Calculated properties

Within PBE, Gd1 Mg1 Pd2 in Fm-3m is found to have a heat of formation of -0.8 eV/atom.

Within r2SCAN, SrSnP2Se6 in P21 is found to have a net magnetization of 0.0 μB per atom.

Cs2CaI2Br2 in I4/mmm was studied in HSEsol, where its computed smallest direct gap equals 5.17 eV, its computed E<sub>gap</sub> with SO coupling equals 4.84 eV, its crystallographic density D<sub>x</sub> equals 3.95 g/cm^3 and its energy above the lowest-energy combination of other phases equals -7 meV/atom.

Within r2SCAN, Li5Sc2Nb2C3 in P-3m1 is found to have a heat of formation of -0.4 eV/atom.

Within r2SCAN+rVV10, B1 Cl1 Cu1 H4 O4 in P4/n (remark: the magnetic order is undecided) is found to have a net magnetization of 0.0 μB per atom.

Cu4 In1 Ti1 in F-43m was studied in r2SCAN, where its largest local moment equals 0.90 μ_B, its μ<sub>0M</sub> equals 0.00 T, its magnitude of the spin polarisation of the Fermi-level density of states equals 0.0 % and its magnetic energy difference ΔE = E<sub>other</sub> − E<sub>FM</sub> (lowest-energy other order) equals -4 meV per magnetic atom.

Bi2 Cs2 Pt1 in Cmmm (non-spin-polarized) was studied in r2SCAN+rVV10, where its crystallographic density D<sub>x</sub> equals 7.39 g/cm^3, its cohesive energy (E<sub>coh</sub>) equals 2.93 eV/atom and its density of states at the Fermi energy equals 0.844 per eV per atom.

Within r2SCAN, Ta7Ni6 in R-3m is found to have a heat of formation of -0.3 eV/atom.

Within HSE06, I6 Pb2 Pt1 in P2<sub>1</sub>/c is found to have a computed smallest direct gap of 2.47 eV.

Within PBE, ErNiSn in P-62m is found to have an average volume per atom of 20 A^3/atom. Experiment gives ErNiSn (Pnma) a volume of 19.88 Å³/atom (diffraction).

cobalt tellurite in Pnma (u: 5.6, j: 0.61, kelvin: 600) was studied in PBEsol+DMFT on the frontier bands at 600 K with U = 5.6 eV and J = 0.61 eV, paramagnetic, where its paramagnetic DMFT energy gap in a low-energy model of the frontier bands equals 2.9 eV, its paramagnetic-state persistent on-site moment (one Cartesian component) from dynamical mean-field theory on the frontier bands equals 3 μ_B and its instantaneous m<sub>loc</sub> along one axis (DMFT, frontier bands) equals 2.99 μ_B.

Within r2SCAN, As7 Co4 K3 Mn4 in P4/mmm is found to have a crystallographic density D<sub>x</sub> of 4.95 g/cm^3, a cohesive energy (E<sub>coh</sub>) of 3.45 eV/atom and a density of states at the Fermi energy of 0.259 per eV per atom.